- PdTaNbSe6 in Cm, +1.5% biaxial strain in the (001) plane: r2SCAN+rVV10 density of states within about 0.2 eV of the Fermi level 0.156 states/eV per atom, energy relative to the unstrained cell 3.203 meV/atom, mean in-plane stress, positive in tension 1.428 GPa
- Zr2Ni in I4/mcm, at 2 GPa: r²SCAN density of states within about 0.2 eV of the Fermi level 0.898 states/eV per atom
- Mn3Fe3Si2 in P-6m2: GGA-PBEsol density of states within about 0.2 eV of the Fermi level 1.003 states/eV per atom, spin polarisation near the Fermi level -10.37 %, largest spin moment on one atom 1.413 μB
- WC-type NbN: rSCAN density of states within about 0.2 eV of the Fermi level 0.087 states/eV per atom
- Ba2CuTeSe6 in I4/m, at 0.5 GPa: r²SCAN density of states within about 0.2 eV of the Fermi level 0.231 states/eV per atom
- Mn3Cu2O5 in R-3m: DFT-LDA density of states within about 0.2 eV of the Fermi level 0.453 states/eV per atom, spin polarisation near the Fermi level 77.57 %, largest spin moment on one atom 4.100 μB
- MgAl2Ge2 in P-3m1: GGA-PBEsol density of states within about 0.2 eV of the Fermi level 0.181 states/eV per atom
- Si2CSn in Pmm2, at 10 GPa: optB88-vdW density of states within about 0.2 eV of the Fermi level 0.240 states/eV per atom, mean Fermi velocity 8.485 10⁵ m/s
- NiAs-type SnCu in P6_3/mmc: GGA-PBE density of states within about 0.2 eV of the Fermi level 0.342 states/eV per atom, mean Fermi velocity 11.42 10⁵ m/s
- NiPd in R-3m: GGA-PBE density of states within about 0.2 eV of the Fermi level 1.666 states/eV per atom, mean Fermi velocity 2.806 10⁵ m/s, spin polarisation near the Fermi level -78.67 %, largest spin moment on one atom 0.832 μB, energy relative to the P4/mmm structure 31.31 meV/atom
- Co2ZrSi2 in I4/mmm: GGA-PBEsol density of states within about 0.2 eV of the Fermi level 0.513 states/eV per atom, Drude plasma energy (mean over directions) 4.398 eV, Drude plasma energy (in the basal plane) 3.672 eV, Drude plasma energy (along c) 5.573 eV, resistivity times mean free path, ρλ (mean over directions) 12.34 10⁻¹⁶ Ω m², resistivity times mean free path, ρλ (in the basal plane) 16.35 10⁻¹⁶ Ω m²
- CoSi in F-43m: GGA-PBE density of states within about 0.2 eV of the Fermi level 0.514 states/eV per atom, mean Fermi velocity 5.619 10⁵ m/s, energy relative to the P213 structure 980.4 meV/atom
- Au2Cu in P-3m1, +1.5% biaxial strain in the (0001) plane: PBE+D3(BJ) density of states within about 0.2 eV of the Fermi level 0.290 states/eV per atom, mean Fermi velocity 11.12 10⁵ m/s, energy relative to the unstrained cell 4.552 meV/atom, mean in-plane stress, positive in tension 2.929 GPa
- GaSbP2 in P3m1: GGA-PBEsol density of states within about 0.2 eV of the Fermi level 0.362 states/eV per atom
- ZrPtSe4 in P2/m, on the lattice of TiPtSe4: PBE+D3(BJ) (remark: doubtful) density of states within about 0.2 eV of the Fermi level 0.149 states/eV per atom
- PtCuAl2 in P-3m1: GGA-PBEsol density of states within about 0.2 eV of the Fermi level 0.404 states/eV per atom, mean Fermi velocity 8.494 10⁵ m/s
- CoNi3 in R-3m: DFT-LDA density of states within about 0.2 eV of the Fermi level 1.278 states/eV per atom, mean Fermi velocity 2.810 10⁵ m/s, spin polarisation near the Fermi level -72.55 %, largest spin moment on one atom 1.575 μB; vs observed: CoNi3 (alloy, Fm-3m): ordered moment 1.9 μB (for Co, neutron diffuse scattering)
- Nb2SiN in P4/mmm, +1.5% shear strain between [110] and [001]: TPSS density of states within about 0.2 eV of the Fermi level 0.615 states/eV per atom, mean Fermi velocity 5.444 10⁵ m/s, energy relative to the unstrained cell 0.606 meV/atom, shear stress 0.928 GPa
- Ga4As2NSb in Pm: LAK density of states within about 0.2 eV of the Fermi level 0.076 states/eV per atom
- TaVSe5 in I4mm: GGA-PBEsol density of states within about 0.2 eV of the Fermi level 0.670 states/eV per atom
- CdSb in F-43m: PW91 density of states within about 0.2 eV of the Fermi level 0.866 states/eV per atom, mean Fermi velocity 5.724 10⁵ m/s
- LiZrNbAg in Pmm2, +1% biaxial strain in the (100) plane: GGA-PBE density of states within about 0.2 eV of the Fermi level 0.981 states/eV per atom, mean in-plane stress, positive in tension 1.389 GPa
- ZrAu2 in I4/mmm, on the lattice of TiAu2: revPBE density of states within about 0.2 eV of the Fermi level 0.461 states/eV per atom, mean Fermi velocity 2.459 10⁵ m/s
- WMoO6 in P4/mmm: GGA-PBE density of states within about 0.2 eV of the Fermi level 0.069 states/eV per atom